| Formula | Symmetry | Case | experimental value | Theory | Remark | Result |
|---|---|---|---|---|---|---|
| KAlF4 | I-4m2 | - | - | PBEsol+SOC | - | hole conductivity effective mass (directional harmonic mean) 4.010 m_0 |
| MnS | I-4m2 | - | MnS (F-43m): volume 21.95 Å³/atom (diffraction) | PET-OMat-S (machine-learned potential) | doubtful | V/N 22.6 A^3/atom |
| NbOCl3 | P42/mnm | - | - | LDA | - | hole conductivity effective mass (directional harmonic mean) 1.313 m_0 |
| ordered Hf0.4Zr0.6O2 | R-3m | uniaxially strained by -1% along [0001] | - | PBE | - | V/N 11.0 A^3/atom |
| LiSbS2 | C2/c | uniaxially strained by +1.6% along [010] | LiSbS2 (C2/c): a = 8.021, b = 7.924, c = 6.699 Å (293 K, powder X-ray diffraction, on the paper's own axes) | PBEsol | - | unit-cell edge length a 7.570 Å; lattice parameter b 7.729 Å; cell length c 6.633 Å; mass density 4.012 g cm⁻³; average nearest-neighbor distance 2.587 Å; average transverse strain -0.251 % |
| In6AlAs5Sb2 | Cm | - | - | PBEsol | - | minimum distance from Sb to its nearest neighbors 2.670 Å; maximum distance from Sb to its first-shell neighbors 2.808 Å |
| TiMo | Cmmm | under 16 GPa | - | PBE | - | V/N 14.7 A^3/atom |
| L21 TaFe2Al | - | - | - | r²SCAN | - | Hill shear modulus 161.1 GPa; VRH-averaged elastic modulus E 394.9 GPa; C11 454.9 GPa; C12 130.7 GPa; C13 133.8 GPa; C33 453.3 GPa |
| InAuP2 | P-4m2 | - | - | PET-OMat-S (machine-learned potential) | - | Hill shear modulus 19.07 GPa; VRH-averaged elastic modulus E 51.90 GPa; C11 144.9 GPa; C12 45.72 GPa; C13 52.94 GPa; C33 52.29 GPa |
| ilmenite-type MnNiO3 | - | +1.6% biaxial strain in (0001), no Poisson relaxation | unstrained MnNiO3 (ilmenite, R-3): saturation moment per atom 0.14 μB (approximate, per formula unit) | PBEsol+U | - | total magnetic moment per atom 0.20 Bohr magnetons per atom |
| BaZrO2 | R3m | - | - | SevenNet-0 (machine-learned potential) | - | V/N 21.0 A^3/atom |
| AlInN2 | Cm | +1.5% biaxial strain in the (001) plane, other dimensions held | - | r²SCAN | - | static ε_r 10.6 |